formula	symmetry	system	theory	remark	highest Γ-point phonon frequency [1/cm]	experiment
tetragonal ScGe<sub>2</sub>NbO<sub>8</sub>	I-4m2	-	DFT-PBEsol	without LO-TO splitting	897	-
B2 CoAl	Pm-3m	+4.5% shear strain between [001] and [110]	DFT-r2SCAN	without LO-TO splitting	382	-
orthorhombic Cs<sub>3</sub>Au<sub>2</sub>Br	Immm	at 3 GPa	DFT-PBEsol	without LO-TO splitting	122	-
trigonal CaMg<sub>2</sub>Sb<sub>2</sub>	P-3m1	+1% [11-20] uniaxial strain	DFT-PBEsol	without LO-TO splitting	243	-
triclinic ordered HgIn<sub>0.5</sub>Al<sub>0.5</sub>I<sub>2</sub>	P1	-	DFT-r2SCAN	without LO-TO splitting	337	-
cooperite (PtS)	-	sheared by +1.5% between the [110] and [001] axes	BEEF-vdW	without LO-TO splitting	438	-
orthorhombic BaO<sub>3</sub>	Aea2	-	SevenNet-0+D3(BJ) (machine-learned potential)	without LO-TO splitting	814	-
tetragonal ThNI	P4/nmm	-	MACE-MPA-0+D3(BJ) (machine-learned potential)	without LO-TO splitting	510	-
trigonal Sr<sub>3</sub>SeTe<sub>2</sub>	P-3m1	-	MACE-MPA-0 (machine-learned potential)	without LO-TO splitting	159	-
rhombohedral BaSrPdSi	R3m	-	PET-OMat-S (machine-learned potential)	without LO-TO splitting	257	-
vacancy-ordered double perovskite Cs₂PtCl₆	-	at 4 GPa	DFT-PBEsol	without LO-TO splitting	348	Cs2PtCl6 (Fm-3m) at ambient pressure: highest zone-centre phonon = 335 cm⁻¹ (powder, Raman)
ZrTa2NbSi2	Cm	-	DFT-PBEsol	without LO-TO splitting	420	-
orthorhombic Au<sub>2</sub>SiS<sub>3</sub>	Cmc2<sub>1</sub>	-	DFT-r2SCAN	without LO-TO splitting	540	-
TiRuIr6	P4/mmm	-	DFT-PBEsol	without LO-TO splitting	253	-
hexagonal Pd<sub>2</sub>CuZn<sub>6</sub>	P-62m	-	DFT-PBEsol	without LO-TO splitting	210	-
trigonal GaAlBAs<sub>3</sub>	P3m1	-	DFT-PBEsol	without LO-TO splitting	626	-
tetragonal Mg<sub>2</sub>Sc<sub>2</sub>Ni	I4/mmm	biaxially strained by +1% in the (001) plane	DFT-r2SCAN	without LO-TO splitting	282	-
rhombohedral LaFBrI	R3m	-	rVV10	without LO-TO splitting	282	-
orthorhombic Hf<sub>2</sub>TiZr<sub>6</sub>Ag<sub>3</sub>	Cmmm	(001)-plane biaxial strain: +3%, cell clamped out of plane	DFT-r2SCAN	without LO-TO splitting	189	-
Zr3TiP2S4	Pm	-	rVV10	without LO-TO splitting	375	-
BaAgBiSe3	P21/m	-	DFT-r2SCAN	without LO-TO splitting	160	-
ZrTaSnSe6	P3m1	-	HSE06+D3(BJ)	without LO-TO splitting	293	-
cubic NbNiSn	F-43m	at 3 GPa	DFT-r2SCAN	without LO-TO splitting	227	-
Sn2Cd3SSe4	R3m	-	DFT-PBEsol	without LO-TO splitting	206	-
hexagonal V<sub>2</sub>W<sub>3</sub>C<sub>2</sub>N<sub>3</sub>	P-6m2	-	MACE-MPA-0 (machine-learned potential)	without LO-TO splitting	533	-
tetragonal SrAl<sub>2</sub>Te<sub>4</sub>	P4/nbm	(110)-plane biaxial strain: -3%, cell clamped out of plane	DFT-r2SCAN	without LO-TO splitting	380	-
tetragonal NbVN	P4/nmm	-	DFT-PBEsol	without LO-TO splitting	571	-
tetragonal Rb<sub>2</sub>HfClBr<sub>5</sub>	I4mm	-	r2SCAN+D3(BJ)	without LO-TO splitting	296	-
rhombohedral YTaC<sub>2</sub>	R-3m	-	DFT-PBEsol	without LO-TO splitting	677	-
Ga2AlPAs2	P3m1	-	DFT-r2SCAN	without LO-TO splitting	416	-
bismuthinite (Bi<sub>2</sub>S<sub>3</sub>)	-	biaxially strained by +0.75% in the (100) plane	MACE-MPA-0+D3(BJ) (machine-learned potential)	without LO-TO splitting	299	-
tetragonal ordered Cs<sub>0.5</sub>Li<sub>0.5</sub>Cl	P4/nmm	-	DFT-PBEsol	without LO-TO splitting	385	-